Computed values

HSEsol run on C15 YIr2 finished: formation energy from the elements = -0.87 eV atom⁻¹; vs expt.: formation enthalpy -178.2 kJ/mol (powder, direct synthesis calorimetry at 1473 K)
vdW-DF-cx run on C15 ZrV2 finished: formation energy from the elements = 0.04 eV atom⁻¹
B3LYP run on KEuPSe4 [P21/m] finished: formation energy from the elements = -1.13 eV atom⁻¹
r2SCAN run on tugarinovite (molybdenum dioxide) finished: formation energy from the elements = -2.10 eV atom⁻¹; vs expt.: formation enthalpy -142.8 kcal/mol
HSE06, corrected for spin-orbit coupling run on LaIr3 [R-3m] finished: formation energy from the elements = -0.58 eV atom⁻¹
optB86b-vdW run on GdRh2 [Fd-3m] finished: formation energy from the elements = -0.73 eV atom⁻¹; vs expt.: formation enthalpy -196 kJ/mol (give or take 0.017, by direct synthesis calorimetry)
BEEF-vdW run on RbTiO(PO4) [Pna21] finished: formation energy from the elements = -2.62 eV atom⁻¹
revPBE run on VAu2 [Cmcm] finished: formation energy from the elements = -0.05 eV atom⁻¹
r2SCAN+U run on cubic Cs2KMnF6 finished: formation energy from the elements = -3.02 eV atom⁻¹
BEEF-vdW run on KInS2 [C2/c] finished: formation energy from the elements = -1.00 eV atom⁻¹
LAK run on NiO (nickel(II) oxide) [Fm-3m] finished: formation energy from the elements = -1.40 eV atom⁻¹; vs expt.: formation enthalpy -240.6 kJ/mol (298 K, composition NiO1.005)
r2SCAN0 run on SrB6 [Pm-3m] finished: formation energy from the elements = -0.53 eV atom⁻¹; vs expt.: formation enthalpy -50.4 kcal/mol, or -0.312 eV/atom (298 K)
revPBE run on chalcopyrite silver thiogallate [I-42d] finished: formation energy from the elements = -0.48 eV atom⁻¹; vs expt.: formation enthalpy -302.8 kJ/mol (298 K, EMF)
RPBE run on α-potassium ytterbium tungstate finished: formation energy from the elements = -2.25 eV atom⁻¹
rev-vdW-DF2 run on α-dysprosium(III) sulfide finished: formation energy from the elements = -2.21 eV atom⁻¹
B3LYP run on Heusler Co2FeGa finished: formation energy from the elements = -0.18 eV atom⁻¹; vs expt.: formation enthalpy -103.2 kJ/mol (powder, 298 K, high-temperature direct synthesis calorimetry)